Crystal & Symmetry & System & Theory & Computed smallest direct gap [eV] & expt. \\
\hline
rhombohedral ZnSnO3 & #155 & -3.6% biaxial (0001) strain at constant perpendicular cell length & HSE06@PBE & 3.217 & unstrained ZnSnO3 (R-3): band gap = 3.7 eV (powder, optical absorption) \\
Sr2AlBiO6 & Fm-3m & - & PBE & 0.417 & - \\
orthorhombic WMo3Te8 & #25 & under biaxial strain of -2% in the (010) plane & PBE0@PBE & 1.909 & - \\
SnSi2O6 & C2 & - & r²SCAN+D3(BJ) & 4.034 & - \\